According to PBEsol, a Sc(Zr) center in hexagonal zirconium monophosphide (x_Sc = 25%) has a density of states within about 0.4 eV of the Fermi level of 0.343 states/eV per atom. According to r²SCAN, the (100) surface of CaCu9Cd2 (P4/mbm) (8.3 Å film) has a mean distance to the nearest neighbour of 2.528 Å, a distance between the film's outermost nuclei of 7.007 Å and a shortest distance between two atoms of 2.385 Å. At the HSE06 level, an In(Zn) center in rhombohedral ordered Cd0.5Zn0.5Te (R3m, #160) (1-in-7 replacement) (remark: doubtful: the moment doesn't fit the electron count, so bands are partly filled on this k-mesh) shows a calculated widest gap near the Fermi level of 1.031 eV, a calculated gap between filled and empty levels of 0.000 eV, a net spin moment of the cell of 0.750 μB and a largest spin moment on one atom of 0.193 μB. According to HSE06, a Hg(Te)⁰ center (next to 1 Cd, 1 Hg and 2 Zn) in monoclinic ordered Cd0.5Hg0.25Zn0.25Te (Pm, #6) (relative to the pure elements, supercell of 32 atoms) (remark: doubtful: it includes the strain energy of another functional's geometry) has a defect formation energy of 2.42 eV. According to PET-MAD-S 1.6 (machine-learned potential), monoclinic V4Rh (C2/m, #12) has an energy of formation of -0.25 eV/atom. At the r2SCAN+rVV10 level, a Sc(Mo)⁰ center in rhombohedral CaSc2MoO6 (R3, #146) (relative to the pure elements, supercell of 40 atoms) shows a defect formation energy of -5.86 eV. According to PET-MAD-S 1.6 (machine-learned potential), the (010) face of monoclinic Cs2PbSbH (P21/m, #11) (9.3 Å thick film) has a surface energy of 0.32 J/m2. According to r2SCAN+SOC, the (100) surface of Mg2Pd (I4/mcm) (6.3 Å film) has a density of states within about 0.2 eV of the Fermi level of 0.423 states/eV per atom. According to optB86b-vdW, Hf substituting for Mo in Ti2MoPd (P4/mmm) (1 in 8) has a density of states within about 0.4 eV of the Fermi level of 0.809 states/eV per atom. At the r²SCAN level, tetragonal SrCuPtGe2 (I-4m2, #119) shows a lattice constant a of 4.323 Å, a lattice constant c of 10.32 Å, a density of 8.466 g/cm³, a mean distance to the nearest neighbour of 2.665 Å and a shortest distance between two atoms of 2.498 Å. According to HSE06, the (100) face of tetragonal Mg2La2Sb2N (I4/mmm, #139) (9.1 Å thick film) has an electron affinity of 3.27 eV. At the r2SCAN+SOC level, the (110) face of cubic IrRhIn2 (Fm-3m, #225) (6.8 Å thick film) (remark: doubtful) shows a density of states within about 0.2 eV of the Fermi level of 0.566 states/eV per atom. According to vdW-DF2, an I(Se) center in rhombohedral AgCu8Se6 (R-3, #148) (1-in-12 replacement) (remark: doubtful: it includes the strain energy of another functional's geometry) has a substitution energy of -0.56 eV. According to MACE-MPA-0 (machine-learned potential), tetragonal Co4Ni5 (I4/mmm, #139) has an energy of formation of 0.00 eV/atom. At the SevenNet-0 (machine-learned potential) level, Hf2Zr4Sn2Ge (Amm2) shows a bulk modulus of 104 GPa. According to SevenNet-l3i5 (machine-learned potential), vanadium on the molybdenum site in D019 MoCo3 (1-in-6 replacement) has a substitution energy of -0.31 eV. At the HSE06 level, a Ga(As) center in tetragonal Pd4Cu3As (I4/mmm, #139) (1-in-4 replacement) shows a substitution energy of -1.30 eV. According to r²SCAN, a S(O) center (site 3 of 3) in monoclinic KFeTi2O6 (C2/c, #15) (1-in-24 replacement) (remark: not the ground state) has a net spin moment of the cell of 20 μB and a largest spin moment on one atom of 3.806 μB. At the r2SCAN+D3(BJ)-ATM level, a Si(O) center in cubic tin dioxide (Pa-3, #205) (1-in-16 replacement) shows a substitution energy of 6.20 eV. At the PBEsol+DMFT level, monoclinic HfTiV3Mo2 (C2/m, #12) shows a largest lasting moment of a d shell in the paramagnet of 0.621 μB, a largest instantaneous moment of a d shell of 2.013 μB and a mass enhancement of the quasiparticles of 1.345. According to PBEsol, tetragonal Mn3Co (P4/mmm, #123) (remark: doubtful) has a longitudinal speed of sound in a polycrystal of 6.338 km/s, a transverse speed of sound in a polycrystal of 3.533 km/s and an elastic Debye temperature of 526.4 K. According to r²SCAN, a V(Si)⁰ center in tetragonal YPd5Si (P4/mmm, #123) (cell size N_atoms = 28) has a density of states within about 0.4 eV of the Fermi level of 0.365 states/eV per atom. According to r²SCAN, PdCu4 (I4/m) has a volume of 12.2 Å³/atom. Measurements on PdCu4 (P42/m) find a volume of 12.44 Å³/atom (diffraction). According to LDA, the (10-10) face of hexagonal Zr6Al2P (P-62m, #189) (6.5 Å thick film) has a work function of 3.91 eV. At the PBEsol level, a V(B)⁰ center in tetragonal Li2BF5 (I41/amd, #141) (cell size N_atoms = 32) (remark: doubtful: the cell, or its vacuum, may be too small for this result) shows a net spin moment of the cell of 1.001 μB and a largest spin moment on one atom of 0.215 μB. According to r²SCAN, the (110) surface of Zr2ZnIn (P4/mmm) (8.6 Å film) has a surface energy of 1.46 J/m2. According to r2SCAN+rVV10, a V(Pb)⁰ center in monoclinic Pb2Ti4O9F2 (C2/m, #12) (relative to the pure elements, supercell of 34 atoms) has a defect formation energy of 5.48 eV. According to PBEsol, rhombohedral LiDySe2 (R-3m, #166) has a lattice constant a of 4.009 Å, a lattice constant c of 19.11 Å, a density of 6.134 g/cm³, a mean distance to the nearest neighbour of 2.800 Å and a shortest distance between two atoms of 2.791 Å. According to PET-MAD-S 1.6 (machine-learned potential), orthorhombic Ti2VSi3 (Amm2, #38) has a volume of 13.9 Å³/atom. At the optB88-vdW level, a (10-10) slab of Nb6CN2 (thickness: approx. 9 Å, indexing: ordered cell, substitution: Ta for outermost Nb) shows a density of states within about 0.2 eV of the Fermi level of 0.689 states/eV per atom. According to r2SCAN+D3(BJ)-ATM, a V(Ge)⁰ center in hexagonal rubidium hexafluorogermanate (P63mc, #186) (cell size N_atoms = 36) (remark: doubtful: the cell, or its vacuum, may be too small for this result) has a net spin moment of the cell of 4 μB and a largest spin moment on one atom of 0.770 μB. At the PET-OMat-S (machine-learned potential) level, rhombohedral Ti2Ir3Sn2 (R3m, #160) shows a lowest optical phonon at the zone centre (negative if imaginary) of 72.91 cm⁻¹.